First-principles data

| Compound | Space group | System | Theory | Result | expt. |
|---|---|---|---|---|---|
| TlSbBr4 | #13 | - | GGA-PBE | formation energy per atom -0.71 eV/atom | - |
| TiHg | P4/mmm | - | r2SCAN meta-GGA | modulus of rigidity 52 GPa; Young's modulus 136 GPa | - |
| K5CuAs2 | #194 | - | r²SCAN+rVV10 | formation energy per atom -0.46 eV/atom | - |
| Ti9Mo3Si4B2 | #189 | - | r2SCAN meta-GGA | modulus of rigidity 95 GPa; Young's modulus 242 GPa | - |
| Tl2ZnS2 | #72 | - | r²SCAN+rVV10 | net magnetization 0.00 Bohr magnetons per atom | - |
| BeW2F8 | #5 | - | r²SCAN+U | largest local moment 1.48 μB; μ_0M_s 0.00 T; magnetic energy difference ΔE = E_other − EFM (lowest-energy other order) -30 meV per magnetic atom | - |
| Na3Sr2Ir3O12 | P-62m | - | GGA-PBE | largest local moment 0.47 μB; μ_0M_s 0.06 T; magnitude of the spin polarization at the Fermi level 28 %; magnetic energy difference ΔE = E_other − EFM (lowest-energy other order) -1 meV per magnetic atom | - |
| MnH2F4 | #43 | - | r²SCAN+U+rVV10 | atomic volume 10.1 Å³ per atom | - |
| BaNb7O9 | #123 | - | r2SCAN meta-GGA | atomic volume 12.9 Å³ per atom | volume = 12.86 Å³/atom (diffraction) |
| MgBe2O3 | #29 | - | r2SCAN meta-GGA | atomic volume 8.1 Å³ per atom | - |
| K2Li3I5 | Immm | - | r²SCAN+rVV10 | atomic volume 34.6 Å³ per atom | - |
| Nb3Co2Ni4Ga3 | #164 | spin-unpolarized | GGA-PBE | crystallographic density Dx 8.73 g cm⁻³; E_coh per atom 5.14 eV/atom; N(EF) 0.86 per eV per atom | - |
| MnNiBe2 | #216 | - | r2SCAN meta-GGA | net magnetization 0.77 Bohr magnetons per atom | - |
| BaFeNiAs2 | #119 | - | r2SCAN meta-GGA | net magnetization 0.00 Bohr magnetons per atom | - |
| rock-salt silver chloride | #225 | - | GGA-PBE | atomic volume 22.1 Å³ per atom | volume = 21.33 Å³/atom (diffraction) |
| BaAl2Te4 | #97 | element: Ba | PBEsol, harmonic | DFT-PBEsol per-axis ⟨u²⟩^(1/2) of Ba at T = 298 K 0.135 angstrom | - |
| WB2C2 | #194 | - | HSE06 hybrid DFT | crystallographic density Dx 9.71 g cm⁻³ | - |
| Ni2ZnB | Cmcm | no spin | r2SCAN meta-GGA | atomic volume 9.9 Å³ per atom | - |
| Cs3Sc2Cl9 | #160 | - | r²SCAN+rVV10 | formation energy per atom -2.54 eV/atom | - |
| CeFeSi2 | Cmcm | - | GGA-PBE | atomic volume 16.9 Å³ per atom | - |
| thallium(I) fluoride | #63 | - | GGA-PBE | crystallographic density Dx 7.61 g cm⁻³; E_coh per atom 3.30 eV/atom | TlF (Pbcm): density = 8.2 g/cm³, cohesive energy = 3.02 eV per atom (heats of formation) |
| FeTiO3Br | Pmm2 | - | r²SCAN+U+rVV10 | formation energy per atom -2.16 eV/atom | - |
| W9P | #129 | - | GGA-PBE | crystallographic density Dx 17.77 g cm⁻³; energy relative to competing phases 37 meV atom⁻¹; E_coh per atom 7.95 eV/atom; N(EF) 0.47 per eV per atom | - |
| NaBiO2 | #43 | - | r²SCAN+rVV10 | formation energy per atom -1.48 eV/atom | - |